DFT results

We ran DFT-HSE06 on a (010)-oriented surface of FePt3Ni4 (No. 71) (5.6 Å film) and found that its work function is 4.62 eV. We ran DFT-HSE06 on a (010)-oriented surface of α-PbO2-type magnesium fluoride (11.1 Å film) and found that its average nearest-neighbor distance is 1.934 Å, its z_max − z_min of the slab's atomic positions is 9.871 Å and its smallest interatomic separation is 1.889 Å. When elpasolite Cs2NaSbCl6 is calculated with DFT-r2SCAN, the lattice constant a is 10.78 Å. In experiments on Cs2NaSbCl6 (Fm-3m), a = 10.778 Å (X-ray powder diffraction). We ran HISS on the (010) surface of Zr2Co2Al (Immm) (15.6 Å film) and found that its density of states within about 0.2 eV of the Fermi energy is 0.447 states/eV per atom. When a (110)-oriented film of MgZnTe2 (about 11 Å thick, with S for the outermost Te) is calculated with DFT-PBEsol, the average nearest-neighbor distance is 2.479 Å, the separation of the outermost nuclei along the surface normal is 8.291 Å and the nearest-neighbor distance between a substituted site and the rest of the film is 2.299 Å. When a (110)-oriented surface of Heusler HfPd2Sn (No. 225) (9.2 Å film) is calculated with DFT-HSE06 (remark: doubtful: it includes the strain energy of another functional's geometry), the γ_surf is 1.45 J/m^2. We ran SOGGA on the Sb_Sn defect in MgTl2SnTe4 (No. 121) (1 in 4) (remark: doubtful) and found that its net spin magnetic moment per cell is 0.495 Bohr magnetons and its largest local magnetic moment (spin contribution) is 0.044 Bohr magnetons. When the Cu_Co defect (next to 6 Co and 6 Pd) in Co2Pd3Ni2 (No. 160) (25% Cu) is calculated with DFT (LDA), the density of states within about 0.4 eV of the Fermi energy is 1.248 states/eV per atom, the spin polarization near EF is -54.01 %, the net spin magnetic moment per cell is 9.43 Bohr magnetons and the largest local magnetic moment (spin contribution) is 1.859 Bohr magnetons.